DFT results

When ordered In$_{0.75}$Ga$_{0.25}$P$_{0.5}$As$_{0.5}$ (Amm2) is calculated with DFT (PBEsol) (remark: without LO-TO splitting), the highest zone-center phonon is 323 cm-1.

When Ca$_{2}$PtB (R3m) is calculated with rSCAN, the density of states within about 0.2 eV of the Fermi level is 0.774 states/eV per atom.

We ran rev-vdW-DF2 on RbScO$_{2}$ (P6$_{3}$/mmc) and found that its lowest optical phonon at the zone centre (negative if imaginary) is 70.76 cm⁻¹.

We ran optB86b-vdW on Pb2CdSnS4 (Pmm2) (remark: doubtful: it includes the strain energy of another functional's geometry) and found that its formation energy is -0.6 eV/atom.

We ran r2SCAN meta-GGA on TlCoCl$_{3}$ (P6$_{3}$/mmc) (-2.4% biaxial strain in the (10-10) plane) and found that its largest spin moment on one atom is 2.597 μB.

When TiAu$_{4}$ (I4/m) (+1.5% uniaxial strain along [100]) is calculated with WC, the density of states within about 0.2 eV of the Fermi level is 0.655 states/eV per atom.

Measurements on unstrained CuSbS2 (orthorhombic chalcostibite, Pnma) find a smallest direct gap of 1.41 eV (powder, UV-VIS-NIR diffuse reflectance). When chalcostibite CuSbS$_{2}$ (Pnma) (-0.8% uniaxial strain along [010]) is calculated with HSE06 hybrid DFT, the theoretical smallest direct gap is 1.772 eV, the energy relative to the unstrained cell is 0.351 meV/atom and the uniaxial stress, positive in tension is -0.674 GPa.

We ran MACE-MPA-0 (machine-learned potential) on ordered AuMg$_{0.5}$Zn$_{0.5}$ (P4/mmm) and found that its formation energy is -0.4 eV/atom.

When HfTaTi$_{2}$N$_{2}$ (Pm) is calculated with r2SCAN meta-GGA, the electron-phonon coupling constant λ is 0.418 and the electrons' mean free path at 300 K is 4.140 nm.

When HfSi2GeO8 (Cmm2) is calculated with vdW-DF-cx (remark: doubtful: it includes the strain energy of another functional's geometry), the formation energy is -2.7 eV/atom.

As measured, unstrained CdCN2 (R-3m) has a volume of 13.10 Å³/atom (diffraction). When CdCN$_{2}$ (R-3m) (-0.8% biaxial strain in the (11-20) plane) is calculated with r2SCAN meta-GGA, the volume is 13 Å³/atom.

We ran DFT-LDA on Ba2Zn2BiSbF2 (P4mm) (remark: doubtful: it includes the strain energy of another functional's geometry) and found that its formation energy is -1.8 eV/atom.

We ran PBEsol on HSE06 bands+SOC on Ti2Pt2PbSi (R3m) and found that its hole mobility at 300 K (mean over directions) is 84.08 cm²/(V s), its hole mobility at 300 K (in the basal plane) is 122.7 cm²/(V s) and its hole mobility at 300 K (along c) is 6.928 cm²/(V s).

We ran PET-OMat-S+D3(BJ) (machine-learned potential) on Al$_{6}$As$_{5}$N (P31m) and found that its formation energy is -0.5 eV/atom.

We ran MACE-MPA-0 (machine-learned potential) on CuZnHgBO$_{4}$ (I-4) and found that its formation energy is -1.3 eV/atom.

When HfMoGe4 (C2/m) is calculated with SG4, the formation energy is -0.4 eV/atom.

We ran HSE06 hybrid DFT on La$_{2}$YInN (P4/mmm) and found that its theoretical band gap is 0.0 eV.

When Na$_{2}$TiTeO$_{6}$ (R3) is calculated with HSE06 hybrid DFT (remark: without LO-TO splitting), the highest zone-center phonon is 722 cm-1.

When Ag9Au (P4/mmm) is calculated with r2SCAN meta-GGA (remark: doubtful), the density of states within about 0.2 eV of the Fermi level is 0.230 states/eV per atom.

We ran r²SCAN+D4 on SrMg$_{2}$O$_{3}$ (Immm) (remark: without LO-TO splitting) and found that its highest zone-center phonon is 570 cm-1.

We ran DFT (PBEsol) on Mg2ScCu (F-43m) and found that its bulk modulus is 62 GPa.

When LaPbSbO$_{6}$ (P312) (at 10 GPa) is calculated with r2SCAN meta-GGA, the change in volume is -6.904 %.

We ran r²SCAN+rVV10+SOC on ZrHf2Se4Te2 (P3m1) and found that its formation energy is -1.4 eV/atom.

When Ta2W2Co (I4/mmm) is calculated with EAM (force field) (remark: not the ground state), the shear modulus (Hill average) is 86.90 GPa, the Young's modulus (Hill average) is 228.0 GPa, the elastic constant C11 is 297.5 GPa, the elastic constant C12 is 164.2 GPa, the elastic constant C13 is 159.4 GPa and the elastic constant C33 is 262.0 GPa.

When ordered SrScIn$_{0.75}$Ga$_{0.25}$ (I4mm) is calculated with optPBE-vdW, the volume is 31 Å³/atom.

We ran BEEF-vdW on TaMo3Se7Te (P3m1) and found that its volume is 23 Å³/atom.

We ran DFT (PBEsol) on TiAg (Pmma) (-1.2% biaxial strain in the (010) plane) and found that its lowest optical phonon at the zone centre (negative if imaginary) is 96.83 cm⁻¹.

We ran r2SCAN meta-GGA on InZn$_{2}$ (I4/mmm) and found that its density of states within about 0.2 eV of the Fermi level is 0.279 states/eV per atom, its Drude plasma energy (mean over directions) is 11.27 eV, its Drude plasma energy (in the basal plane) is 11.46 eV, its Drude plasma energy (along c) is 10.88 eV, its resistivity times mean free path, ρλ (mean over directions) is 6.718 10⁻¹⁶ Ω m² and its resistivity times mean free path, ρλ (in the basal plane) is 6.559 10⁻¹⁶ Ω m².

We ran AM05 on In$_{3}$BN$_{3}$P (P3m1) (-1% biaxial strain in the (11-20) plane) and found that its energy relative to the unstrained cell is 2.617 meV/atom and its mean in-plane stress, positive in tension is -2.774 GPa.

We ran HSE06 hybrid DFT on inverse spinel MgGa2O4 (Imma) and found that its theoretical smallest direct gap is 4.566 eV.

We ran r2SCAN meta-GGA on Au$_{2}$In$_{3}$Sb (R3m) and found that its resistivity at 300 K is 20 μΩ cm.

When BaCuNiGa (R3m) (on the lattice of BaIrNiGa) is calculated with DFT-LDA, the density of states within about 0.2 eV of the Fermi level is 0.689 states/eV per atom and the mean Fermi velocity is 4.279 10⁵ m/s.